In experiments on LaPdBi (F-43m), the band gap is 0.05 eV (polycrystal, thermal activation of resistivity above room temperature). At the hybrid DFT (HSE06) level, LaPdBi (P63mc) shows a theoretical energy gap of 0.00 eV.
According to hybrid DFT (HSE06), Sr2ZnAs2 (Pmmn, #59) has a theoretical energy gap of 0.79 eV.
At the DFT (r2SCAN) level, TaPdIn (F-43m, #216) shows a theoretical energy gap of 0.57 eV.
According to r2SCAN+U, NaCuMnO4 (C2/m, #12) has a theoretical energy gap of 1.08 eV.
According to hybrid DFT (HSE06), Cs5InS4 (I-4) has a theoretical energy gap of 2.68 eV.
At the DFT-PBE level, NbVC2 (R-3m) shows a theoretical energy gap of 0.00 eV.
According to hybrid DFT (HSE06), LiVF4 (I4_1md, #109) has a theoretical energy gap of 3.32 eV.
At the r2SCAN+rVV10 level, Cs3TlBr4 (I4_1/amd, #141) shows a theoretical energy gap of 4.26 eV.
At the DFT (r2SCAN) level, Pt2BiSb (P-6m2, #187) shows a theoretical energy gap of 0.00 eV.
According to hybrid DFT (HSE06), VIBr (Pnma, #62) has a theoretical energy gap of 3.33 eV.
At the hybrid DFT (HSE06) level, BaAgTeCl (P4/nmm, #129) shows a theoretical energy gap of 2.18 eV.
At the r2SCAN0 level, KNa3Cl4 (Pm-3m) shows a theoretical energy gap of 7.37 eV.
At the DFT (r2SCAN) level, TiCoNi2 (P6_3/mmc, #194) shows a theoretical energy gap of 0.00 eV.
According to hybrid DFT (HSE06), Li2Mg(CO3)2 (R-3, #148) has a theoretical energy gap of 6.65 eV.
According to DFT (r2SCAN), Co5Pd4H (I4/mmm) has a theoretical energy gap of 0.00 eV.
According to DFT (r2SCAN), Na3LuSb2 (P4_2/nmc, #137) has a theoretical energy gap of 1.56 eV.
When Ta2O5 (phase not stated) is measured, the band gap is 4.0 eV (n-type). At the hybrid DFT (HSE06) level, λ-Ta2O5 (Pbam) shows a theoretical energy gap of 3.75 eV.
At the DD-r2SCANH with spin-orbit coupling level, Y2Th2O7 (R-3m) shows a theoretical energy gap of 6.57 eV.
According to hybrid DFT (HSE06), K2PtBr4 (P4/mmm, #123) has a theoretical energy gap of 2.72 eV.
In the lab, AlPO4 (phase not stated) shows an optical gap of 8.1 eV. According to DD-r2SCANH, low-cristobalite AlPO4 (C2221) has a theoretical energy gap of 10.58 eV.
According to hybrid DFT (HSE06), SrMgGe2O6 (C2/c, #15) has a theoretical energy gap of 5.23 eV.
At the hybrid DFT (HSE06) level, K2Ag4S3 (C2/m, #12) shows a theoretical energy gap of 0.88 eV.
At the DFT (r2SCAN) level, GdLuAl2 (P4/mmm, #123) shows a theoretical energy gap of 0.00 eV.
At the HSEsol level, SrI2 (Pbca) shows a theoretical energy gap of 4.90 eV.